Within rev-vdW-DF2, niobium trisulphide-I (space group P-1, triclinic) (-0.8% (001) biaxial strain) is found to have an E_strain of 1.482 meV per atom and a mean in-plane stress (negative in compression) of -1.373 GPa.
Within DFT (PBEsol), V3Te4 (vanadium telluride) (space group C2/m, monoclinic) is found to have a ΔEf of -0.3 eV atom⁻¹.
In3GaAl6As6Sb4 (space group C2, monoclinic) (under uniaxial strain of +2% in the [100] direction) was studied in hybrid DFT (HSE06), where its calculated minimum direct band gap equals 1.313 eV, its E_strain equals 2.252 meV per atom and its σ_uniaxial (tensile > 0) equals 1.326 GPa.
Te (space group Pm-3m) was studied in HISS, where its average volume per atom equals 31 Å3/atom. Experiment gives Te (P3221) a volume of 33.77 Å³/atom (diffraction).
Within vdW-DF-cx, HgF (space group I4/mmm) (at 0.5 GPa) is found to have a frequency of the lowest Γ-point optical mode (negative values denote imaginary frequencies) of 37.39 cm^-1.
Au4CoSn2S7 (gold cobalt tin sulfide) (space group C2, monoclinic) was studied in hybrid DFT (HSE06) (remark: not the ground state; doubtful), where its direction-averaged hole mass mh (harmonic mean) equals 2.139 m_e.
Within hybrid DFT (HSE06), Sn2GeTeSe3 (space group P1, triclinic) (P1 atomic arrangement with 42% mixed pairs) (remark: doubtful: it includes the strain energy of another functional's geometry) is found to have a ΔEf of -0.2 eV atom⁻¹.
ScAu2Zn intermetallic (space group Fm-3m, cubic) was studied in DFT (r2SCAN), where its electronic density of states near the Fermi level (within about 0.2 eV) equals 0.470 states/eV per atom, its average vF equals 7.572 10⁵ m/s, its G_Hill equals 22.89 GPa, its Hill Young's modulus EH equals 64.64 GPa, its elastic stiffness coefficient c11 equals 138.3 GPa and its elastic stiffness coefficient c12 equals 113.7 GPa.
UAuCu4 (space group F-43m) (+2.4% uniaxial strain along [001], other dimensions held) was studied in DFT (PBEsol) (remark: not the ground state), where its electronic density of states near the Fermi level (within about 0.2 eV) equals 1.841 states/eV per atom, its spin polarization ratio near the Fermi energy equals 78.49 %, its E_strain equals 4.274 meV per atom and its σ_uniaxial (tensile > 0) equals 4.331 GPa.
Sb2STe2 (space group Cm, monoclinic) was studied in DFT (r2SCAN) (remark: doubtful: it includes the strain energy of another functional's geometry), where its ΔEf equals -0.1 eV atom⁻¹.
Pb3SnS4 (lead tin sulfide) (space group C2/c, monoclinic) (under uniaxial strain of -0.5% in the [001] direction) was studied in DFT (r2SCAN), where its E_strain equals 0.148 meV per atom and its σ_uniaxial (tensile > 0) equals -0.334 GPa.
RhPt5Ag4 (space group P4/mmm) was studied in DFT (r2SCAN), where its electronic density of states near the Fermi level (within about 0.2 eV) equals 0.808 states/eV per atom.
RhPdIn2 intermetallic (space group Pm-3m, cubic) was studied in MACE-MPA-0 (machine-learned potential), where its average volume per atom equals 17 Å3/atom.
MgZrCoRh intermetallic (space group P-42m, tetragonal) was studied in MACE-MPA-0 (machine-learned potential) (remark: without LO-TO splitting), where its maximum zone-center phonon frequency (no LO-TO splitting) equals 317 cm^-1.
Within DFT (PBEsol), Co3Si2 (cobalt silicide) (space group R-3m, rhombohedral) (in the Co3Ge2 lattice) is found to have a mean nearest-neighbour (NN) spacing of 2.344 Å and an average first-shell bond length around the Si site of 2.407 Å.
Within SevenNet-0 (machine-learned potential), InAlNSb (space group P3m1) is found to have a ΔEf of -0.1 eV atom⁻¹.
Within BLYP+D3(BJ), Cd4SSe3 (space group Pmm2, orthorhombic) is found to have a bulk modulus B0 of 57 GPa.
Ga3AlPAs3 (space group Pmm2, orthorhombic) was studied in SCAN, where its calculated band-gap energy equals 1.4 eV.
BaPb2Ag3O6 (space group C2/m) was studied in HISS+SOC, where its electronic density of states near the Fermi level (within about 0.4 eV) equals 0.140 states/eV per atom.
Within DFT (PBEsol), WFePt6 (space group P4/mmm) is found to have a ΔEf of -0.2 eV atom⁻¹.
Hg2Zn2S3Te (space group Cm, monoclinic) was studied in DFT (PBEsol), where its strong-absorption onset (α = 10 μm⁻¹) equals 1.883 eV, its R(589 nm) equals 29.20 %, its optical constant n at 589 nm equals 3.235, its 589 nm extinction coefficient equals 0.585, its optical constant n at 193 nm equals 2.023 and its 193 nm extinction coefficient equals 1.883.
Within HSE06+D3, C7H8N4S (space group P21, monoclinic) (at p = 1 GPa) is found to have an average volume per atom of 9 Å3/atom. As measured, C7H8N4S (P21) at ambient pressure has a volume of 10.49 Å³/atom (296 K, diffraction).
Within DFT (r2SCAN), epsilon-dititanium nitride (-4.5% [001] uniaxial strain, lateral dimensions fixed) is found to have a mean nearest-neighbour (NN) spacing of 2.027 Å, a shortest N–neighbor distance in the first coordination shell of 2.027 Å and a first-shell N bond distance (max.) of 2.067 Å.
Within rVV10, C10H8Cl2CuI2N2 (space group P-1, triclinic) is found to have an average volume per atom of 13 Å3/atom. Experimentally, it has a volume of 13.66 Å³/atom (120 K, diffraction).